| Compound | Functional | r2SCAN wavenumber of the lowest Γ-point optical phonon (negative when imaginary) [cm^-1] | r2SCAN wavenumber of the highest optical mode at Γ excluding the non-analytical term [cm^-1] | Lowest cell-doubling phonon frequency (r2SCAN, negative if imaginary) [cm^-1] | Frequency of the most unstable phonon mode from r2SCAN (negative, or 0 if all modes are stable) [cm^-1] | max. phonon freq. (r2SCAN) [cm^-1] | Centre of gravity of the r²SCAN vibrational density of states [cm^-1] | lab value |
|---|---|---|---|---|---|---|---|---|
| HT-clinoenstatite magnesium metasilicate | r2SCAN, harmonic | 118 | 1077 | 87 | 0 | 1159 | 497 | MgSiO3 (R-3): highest zone-centre phonon 802 cm⁻¹ (powder, 293 K, Raman spectroscopy) |